We ran rVV10 on orthorhombic ZnSiN2 (space group Pna21) and found that its unit-cell parameter a is 5.300 Å, its lattice parameter b is 6.333 Å and its unit-cell parameter c is 5.093 Å. As measured, it has a = 5.246, b = 6.28, c = 5.022 Å (powder XRD, on the paper's own axes).

When B2 YRh is calculated with SCAN, the average volume per atom is 19.7 Å3/atom. Experiment gives it a volume of 19.77 Å³/atom (diffraction).

We ran r²SCANh on Cs2AgInCl6 double perovskite (space group Fm-3m) and found that its average volume per atom is 29.0 Å3/atom. Measurements on Cs2AgInCl6 (Fm-3m) find a volume of 28.68 Å³/atom (213 K, diffraction).

When V2AlC MAX phase is calculated with SCAN (remark: without LO-TO splitting), the ω_max(Γ) is 706 cm⁻¹.

We ran HSEsol on chalcopyrite CuAlS2 (space group I-42d, tetragonal) and found that its elastic modulus C33 is 124 GPa, its elastic modulus C44 is 51.3 GPa and its elastic modulus C66 is 50.6 GPa.

We ran r²SCANh on tolbachite (CuCl2) and found that its average volume per atom is 22.9 Å3/atom. Experiment gives it a volume of 21.92 Å³/atom (diffraction).

When A15 Cr3Ga is calculated with r²SCAN, the average volume per atom is 14.4 Å3/atom. Experiment gives it a volume of 12.58 Å³/atom (diffraction).

When cubic Tl2Cd2(SO4)3 is calculated with AM05, the unit-cell parameter a is 10.487 Å. Experiment gives it a = 10.385 Å (langbeinite).

When NbSe3 (space group P2_1/m, monoclinic) is calculated with RPBE (remark: it relaxed far from the starting structure; from a calculation that gave no moduli), the elastic modulus C11 is 2.0 GPa, the elastic modulus C12 is 1.6 GPa, the elastic modulus C13 is 5.1 GPa, the elastic modulus C33 is 39.4 GPa, the elastic modulus C44 is 21.2 GPa and the elastic modulus C66 is 2.5 GPa.

When spinel ZnGa2O4 (space group Fd-3m) (on the r2SCAN structure) is calculated with DD-r²SCANH with spin-orbit coupling, the computed bandgap energy is 5.64 eV.

When thenardite-type Cd2SiO4 is calculated with HSE06+D3, the G_iso is 47.2 GPa, the E (polycrystalline average) is 127 GPa, the isotropic Poisson's ratio is 0.342, the elastic modulus C11 is 200 GPa, the elastic modulus C12 is 68.8 GPa and the elastic modulus C13 is 141 GPa.

We ran OFR2 on B1 AgBr (remark: without LO-TO splitting) and found that its ω_max(Γ) is 88 cm⁻¹. Measurements on it find a highest zone-centre phonon of 85 cm⁻¹ (25 K, far-infrared reflection).

We ran BEEF-vdW on Ag2WO4 (space group Pnn2) (remark: without LO-TO splitting) and found that its ω_max(Γ) is 857 cm⁻¹. Measurements on Ag2WO4 (Fd-3m) find a highest zone-centre phonon of 912 cm⁻¹ (powder, micro-Raman).

When Ba3InS4Cl (space group I4/mcm) is calculated with r²SCAN, the atomization energy per atom is 4.51 eV atom⁻¹.

We ran BLYP on fcc Pb and found that its average volume per atom is 34.9 Å3/atom. Experiment gives it a volume of 30.32 Å³/atom (diffraction).

When Cr2GeC MAX phase (space group P6_3/mmc, hexagonal) is calculated with HSE06+D3, the unit-cell parameter a is 2.990 Å and the unit-cell parameter c is 12.258 Å. As measured, it has a = 2.95, c = 12.08 Å (MAX phase).